DFT results

mercuric sulfate (HgSO4) [F-43m] by r²SCAN (remark: doubtful) -> harmonic mean of the directional hole effective masses 6.125 mₑ
half-Heusler TaFeSb [F-43m] by PBE0 -> theoretical lowest direct bandgap 3.198 eV
sodium bromide (NaBr) [Fm-3m], with the lattice vectors of NaCl by MS2 -> theoretical lowest direct bandgap 5.749 eV [measured: unstrained NaBr (rock salt, Fm-3m): band gap 7.1 eV (mostly low-temperature values)]
Sc4InGaN6 [C2/m] by PET-MAD-S 1.6 (machine-learned potential) -> average volume per atom 11.3 Å3/atom
NaNCO [R3m], under uniaxial strain of +1.6% in the [0001] direction by GGA-PBE -> static k value 4.8
zinc telluride (ZnTe) [P63mc], external pressure of 6 GPa by GGA-PBEsol -> a 4.153 angstrom, cell parameter along the c axis 20.41 angstrom, theoretical density 6.308 g/cc, mean nearest-neighbour distance 2.544 angstrom, minimum distance from Zn to its nearest neighbors 2.542 angstrom, longest Zn bond length in the first coordination shell 2.553 angstrom [measured: ZnTe (zincblende, F-43m) at ambient pressure: density 5.636 g/cm³]
In4AlSbPAs5 [Cm] by PBEsol+D3(BJ) -> average volume per atom 26.8 Å3/atom
dicalcium ruthenate (Ca2RuO4) [Cmce], (001) plane strained biaxially by +2% by GGA-PBEsol (remark: doubtful) -> strain energy per atom 6.086 meV/atom, average of the two in-plane principal stresses (tension taken as positive) 4.142 GPa
Ga2AlSb3 [P3m1] by GGA-PBEsol -> theoretical density 5.135 g/cc, mean nearest-neighbour distance 2.646 angstrom, a 4.332 angstrom, cell parameter along the c axis 10.58 angstrom, avg. NN distance at the Sb site (4 neighbors) 2.650 angstrom
Ta2NbN3 [P-62m], +1% uniaxial strain along [0001] by GGA-PBE -> density of states N(E) averaged over approximately E_F ± 0.4 eV 0.107 states/eV per atom
Ga7As6Sb [I-4m2] by GGA-PBEsol -> average volume per atom 23.5 Å3/atom
MgGe2WO5 [P3m1], at 0.5 GPa by r²SCAN+rVV10 (remark: doubtful) -> density of states N(E) averaged over approximately E_F ± 0.2 eV 0.228 states/eV per atom
Sn2Mo2S7Se [P3m1] by PBE+D3(BJ) -> a 3.368 angstrom, cell parameter along the c axis 24.13 angstrom, theoretical density 5.132 g/cc, mean nearest-neighbour distance 2.515 angstrom
Zr2NbN3 [Cmcm] by PET-OMat-S (machine-learned potential) -> formation energy per atom -1.53 eV per atom
ordered Mg0.5Zn0.5O [Pmn21], under uniaxial strain of +3% in the [001] direction by HSE -> theoretical lowest direct bandgap 3.347 eV [measured: Mg0.5Zn0.5O (alloy, P63mc): band gap 4.5 eV (film)]
barium germanate (BaGeO3) [P212121] by GGA-PBEsol -> E − E(Pm-3m) -120.2 meV/atom
CdSbAlS4 [I-4], external pressure of 3 GPa by GGA-PBE -> theoretical E_gap 0.35 eV
CrMoO6 [P4mm] by GGA-PBEsol -> theoretical density 3.776 g/cc, mean nearest-neighbour distance 1.710 angstrom, a 5.066 angstrom, avg. NN distance at the Cr site (5 neighbors) 1.739 angstrom
Na2Ba2H3F3 [P-4m2], external pressure of 3 GPa by mBJ -> electron effective mass 1.06 mₑ
Ga3Al3NAs5 [Pmm2], (001) biaxial strain, ε_∥ = +1.6%, ε_⊥ = 0 by GGA-PBE -> harmonic mean of the directional hole effective masses 0.124 mₑ, strain energy per atom 5.416 meV/atom, average of the two in-plane principal stresses (tension taken as positive) 2.476 GPa
PtFe5 [P-3m1] by GGA-PBEsol -> formation energy per atom 0.12 eV per atom
TaTi4C5 [I4/mmm], +1.6% biaxial strain in the (100) plane by PET-MAD-S 1.6 (machine-learned potential) -> strain energy per atom 8.595 meV/atom, average of the two in-plane principal stresses (tension taken as positive) 8.136 GPa
CuInBi [I4mm], with the lattice vectors of CuInSn by LDA (remark: doubtful) -> density of states N(E) averaged over approximately E_F ± 0.2 eV 0.399 states/eV per atom, mean Fermi speed 9.176 10⁵ m/s
HfWTi2O8 [Pmmm], (001) plane strained biaxially by +2.4% by GGA-PBEsol -> strain energy per atom 20.99 meV/atom, average of the two in-plane principal stresses (tension taken as positive) 12.27 GPa
TiTaO4 [Cmmm], external pressure of 15 GPa by PW91 -> density of states N(E) averaged over approximately E_F ± 0.2 eV 0.576 states/eV per atom
spinel Sc2ZnO4 by GGA-PBE -> lowest Γ-point phonon frequency excluding acoustic modes (imaginary reported as negative) 111.6 cm^-1
ZrPtS4 [P2/m], uniaxial strain ∥ [010]: +3%, transverse dimensions constant by vdW-DF-C09 (remark: doubtful: it includes the strain energy of another functional's geometry) -> strain energy per atom 9.727 meV/atom
CaAl2ZrO6 [P4/mmm] by PBE0@PBE -> theoretical E_gap 4.37 eV
Cs6NiCdO2 [P-6m2], (10-10) biaxial strain, ε_∥ = -1.5%, ε_⊥ = 0 by GGA-PBE -> magnetization M 0.01 Bohr magnetons per atom
WC-type MoN [P-6m2], +2% uniaxial strain along [1-100] by PET-MAD-S 1.6 (machine-learned potential) -> average volume per atom 10.2 Å3/atom [measured: unstrained MoN (P63mc): volume 10.01 Å³/atom (diffraction)]
Rb2Au2I5Cl [Cm] by r²SCAN -> harmonic mean of the directional hole effective masses 0.338 mₑ
Bi2RuAlO6 [R-3] by RPBE -> magnetization M 0.10 Bohr magnetons per atom